C7H12O2 (P21): theory against experiment

### Volume
| source | value | notes |
|---|---|---|
| r²SCAN+rVV10 | 8.07 Å³/atom | calculated |
| measured | 8.64 Å³/atom | 150 K, diffraction |